DFT results

bcc Au (111), 17.8 Å thin film by PBEsol -> density of states within about 0.2 eV of the Fermi level 0.306 states/eV per atom
Cs4Cl3Br (Pmmm), I substituting for Br, 1 in 4 by PBE+D3 (remark: doubtful: it includes the strain energy of another functional's geometry) -> substitution energy 0.55 eV
YIn₂GaN₄ (010) (No. 8), 3.6 Å thin film by HSE06@PBE -> calculated band gap 2.50 eV
ZrP₂ (No. 62) by PBEsol -> lattice constant a 6.418 Å, lattice constant b 3.476 Å, lattice constant c 8.723 Å, density 5.228 g/cm³, mean distance to the nearest neighbour 2.579 Å, shortest distance between two atoms 2.365 Å; vs measured: a = 6.493, b = 3.512, c = 8.743 Å (distorted PbCl2 type, orthorhombic, Pnma setting, powder XRD, on the paper's own axes), density 5.098 g/cm³ (X-ray)
YScN₂ (No. 123) by PBE -> lowest optical phonon at the zone centre (negative if imaginary) -154.4 cm⁻¹
NbMo₂ReS₈ (No. 6), free-standing 2D crystal, 2-layer by PBE+D3(BJ) (remark: doubtful) -> ionization energy 5.18 eV
NbWS₄ (No. 8), free-standing 2D crystal, 1 monolayer by PBE+D3(BJ) -> work function 5.87 eV
ordered In₀.₇₅Al₀.₂₅P (No. 38) by PET-OMAD-S (machine-learned potential) -> formation energy -0.28 eV/atom
marcasite FeTe₂ (001) (No. 58), 3.8 Å thin film by PBEsol -> net magnetic moment 0.48 μB/atom
InS (No. 140) by PET-OMat-S (machine-learned potential) -> formation energy -0.45 eV/atom; vs measured: InS (Pnnm): formation enthalpy -33.6 kcal/mol (298 K, combustion calorimetry)
ordered In₀.₂Al₀.₈P₀.₅Sb₀.₄As₀.₁ (No. 8) by rSCAN (remark: doubtful: it includes the strain energy of another functional's geometry) -> formation energy -0.44 eV/atom
MgTiO₃ (No. 155) by PBEsol (remark: doubtful) -> hole mass (harmonic mean over directions) 1.149 m_e
Ti₂CN (112̄0) (No. 166), 9.0 Å thin film by r²SCAN -> density of states within about 0.2 eV of the Fermi level 0.456 states/eV per atom
ordered Pt₂Si₀.₅Ge₀.₅ (No. 65), neutral Pt on the Si site (PtSi), simulation box of 24 atoms by PBE -> density of states within about 0.4 eV of the Fermi level 0.395 states/eV per atom
Al2TeSe (R3m), sheet, 1 layer by LDA -> cleavage energy 0.15 J/m2
6R-CaSi₂ (112̄0), 5.8 Å thin film by PBE+D3 (remark: doubtful: it includes the strain energy of another functional's geometry) -> surface energy 1.00 J/m2
wurtzite-stannite Ag₂ZnSnS₄, substitutional As on the S site (AsS) (site 1 of 3), 1/16 substitution by r²SCAN -> lattice constant a 7.794 Å, lattice constant b 7.189 Å, lattice constant c 6.615 Å, mean distance from the doped site to its 4 nearest neighbours 2.538 Å, change in volume per atom 0.849 %
CuCl-IV, substitutional O on the Cl site (OCl), 1/16 substitution by LDA (remark: doubtful: the moment doesn't fit the electron count, so bands are partly filled on this k-mesh) -> calculated widest gap near the Fermi level 0.428 eV, calculated gap between filled and empty levels 0.000 eV; vs measured: undoped CuCl (F-43m): band gap 3.4 eV
Ge₂BiSbTe₅ (010) (No. 8), 9.3 Å thin film by PBEsol (remark: doubtful: it includes the strain energy of another functional's geometry) -> surface energy 0.27 J/m2
Si₃C₂ (No. 166), neutral C on the Si site (CSi) (next to 1 C), Si-rich limit, 40-atom supercell by SevenNet-l3i5 (machine-learned potential) -> formation energy 1.20 eV
PbFCl-type BaFCl, substitutional O on the F site (OF), with 25% oxygen by PBE+D3(BJ) -> calculated widest gap near the Fermi level 4.388 eV, calculated gap between filled and empty levels 0.472 eV
quartz (SiO₂) (No. 154), neutral O self-interstitial (Oᵢ), simulation box of 27 atoms by PBEsol -> largest shift of a host atom 0.865 Å
Hf₂Ti₆CN₇ (No. 139), substitutional Pb on the Ti site (PbTi) (next to 1 C and 5 N), 1/12 substitution by PBE -> density of states within about 0.4 eV of the Fermi level 0.387 states/eV per atom
GeBi2Te4, neutral Te vacancy (next to 3 Bi and 3 Ge) in a sheet, under +3% of biaxial strain in its plane, 28-atom cell by PBE -> height between the outermost atoms 11.00 Å, mean outward shift of the defect site's first shell of neighbours -0.060 Å, largest shift of a host atom 0.332 Å
Nb₂O₅ (No. 8) by PBEsol -> calculated band gap 2.59 eV; vs measured: Nb2O5 (phase not stated): band gap 3.4 eV (approximate)
ordered Ga₀.₅Al₀.₅Sb (010) (No. 8), 8.3 Å thin film by PBEsol -> work function 4.55 eV
Rb₂CaZnF₆ (No. 123), neutral F-site vacancy (VF) (next to 1 Zn), simulation box of 30 atoms by PBEsol -> largest shift of a host atom 0.172 Å
NbCo₂Al (No. 123) by PBEsol -> lowest optical phonon at the zone centre (negative if imaginary) 168.5 cm⁻¹
ordered Mg₀.₅Zn₀.₅SnO₃ (No. 146), substitutional Sb on the Sn site (SbSn) (site 2 of 2), 1/8 substitution by r²SCAN -> substitution energy 2.19 eV
fluorite CdF2 (Fm-3m), (110) surface, 9.7 Å film by PBE -> electron affinity 4.64 eV; vs measured: CdF2 (fluorite, Fm-3m): electron affinity 4 eV (single crystal, photoemission yield)
GeSb2Se4, Bi substituting for Se (next to 3 Ge) in a sheet, 1 in 16 by PBEsol -> lattice constant a 3.976 Å, height between the outermost atoms 10.55 Å, mean distance from the doped site to its 3 nearest neighbours 2.808 Å, change in area per atom 1.440 %
SnGeSe4 (C2/m), sheet, 1 layer by MS2 -> electron affinity 5.51 eV